SnMn₂SeS₂ [C2/m]
functional: PBEsol
remark: not the ground state
lowest optical phonon frequency at Γ (imaginary shown as negative): 75.45 cm-1

magnesium polonide [F4̄3m]
functional: PET-MAD-S 1.6 (machine-learned potential)
speed of sound (longitudinal, polycrystalline): 2.951 km/s
aggregate shear-wave velocity VS: 1.465 km/s
elastic Debye temperature θD: 147.4 K

Co2NiIr2Al5 [P-1], P-1 order
functional: MACE-MPA-0 (machine-learned potential)
aggregate shear-wave velocity VS: 3.206 km/s
elastic Debye temperature θD: 457.4 K

Pb₂Zn₃S₄Se [R3m]
functional: PBEsol
atomic volume: 24.6 Å³ per atom

montroydite (mercury(II) oxide)
functional: rev-vdW-DF2
atomic volume: 16.7 Å³ per atom
measured: volume = 16.07 Å³/atom (diffraction)

LaIrAl₆ [P4/mmm]
functional: PBEsol+SOC
density of electronic states g(E) within roughly 0.2 eV on either side of the Fermi level: 0.358 states/eV per atom

BaCaZnSe₃ [P2₁/m]
functional: PBEsol
atomic volume: 26.5 Å³ per atom

MgHfNi₄ [F4̄3m]
functional: OFR2
atomic volume: 12.8 Å³ per atom